Simulation summary

Compound, Symmetry, System, Theory, Computed band gap [eV], expt.
Ti₆Nb₃NiPd₂, Cmmm, -, DFT-HSE06, 0.00, -
Cd₂Al, Cmmm, in the Zn₂Al lattice, DFT-HSE06, 0.00, -
K₂Na₂SeTe, P4mm, -, PBEsol+SOC, 1.64, -
MgHgO₂, R3̄m, "ε_[0001] = -1.2%, uniaxial", DD-RSH-CAM, 4.16, -
zinc sulfide, P3m1, "biaxial ε_∥ = -2%, (112̄0) plane", DFT-r2SCAN, 2.75, "unstrained ZnS (zincblende, F-43m): band gap = 3.8 eV (direct)"
Hf2SnSSe5, P3m1, -, DSH, 1.28, -
TaCu5, P-62m, -, N12, 0.00, -
AgHgPTe₄, Pc, -, DFT-r2SCAN, 0.76, -
Rb2Au2SeTe, Amm2, -, r2SCANh+SOC, 2.54, -
Sc₂InAlN₄, R3̄m, -, DFT-HSE06, 2.54, -
Li₂BaSbP, I4mm, -, DFT (LDA), 0.00, -
Au3NbSe2Te2, Cmm2, -, DFT-HSE06, 1.41, -
TiPdZnIn, F-43m, -, DFT-r2SCAN, 0.00, -
InBiO₄, Cmmm, "biaxial ε_∥ = -0.75%, (001) plane", HISS, 2.25, -
HgMg₃Se₃Te, P3m1, "biaxial ε_∥ = -1.2%, (112̄0) plane", DFT-HSE06, 1.30, -
BAl4As4Sb, Imm2, -, HSE12, 1.33, -
Ca₅Se₄Te, I4/m, "biaxial ε_∥ = -3%, (001) plane", MN15-L, 2.24, -
WMo₂Se₂Te₄, P3m1, "biaxial ε_∥ = +2%, (0001) plane", r2SCAN+rVV10, 0.34, -
B1 lead selenide, -, "biaxial ε_∥ = +1.2%, (110) plane", HSE12, 0.88, "unstrained PbSe (cubic, Fm-3m): band gap = 0.28 eV"
RbLaTl₂Br₆, R3, -, HSEsol, 4.70, -
δ-Pd2Al3, P-3m1, -, HISS, 0.00, -
Ca4ClF7, Pm, -, DFT-HSE06, 7.34, -
InAl₂PAs₂, I4̄m2, "ε_[110] = -3%, uniaxial", DFT-PBEsol, 1.03, -
Ga₂InAsS₃, Cm, -, TPSSh, 1.41, -
potassium nitrate-III, -, -, DFT-HSE06, 5.03, -
YSAt, P2₁/m, in the BiSAt lattice, DFT-HSE06, 3.47, -
Cr4N, Cmmm, at 5 GPa, WC, 0.00, -
In₂Ga₂S₃Se, Cm, "biaxially strained by +3% in the (100) plane, cell otherwise fixed", r2SCAN+D3(BJ), 0.90, -
TlAsTe₂, R3m, -, r2SCAN+SOC, 0.24, TlAsTe2 (amorphous): optical gap = 0.62 eV (300 K)
antimony trifluoride, Ama2, under an applied pressure of 0.5 GPa, r2SCAN+D3(BJ), 5.10, SbF3 (Ama2) at ambient pressure: optical gap = 4.3 eV (UV-vis-NIR absorption edge)
Ba₂ZrTiO₆, Fm3̄m, -, DFT-HSE06, 3.87, "Ba2ZrTiO6 (alloy, Pm-3m): band gap = 3.3 eV (diffuse reflectance)"
V₅RhSi₂, P4̄m2, in the V₅RhGa₂ lattice, DFT-HSE06, 0.00, -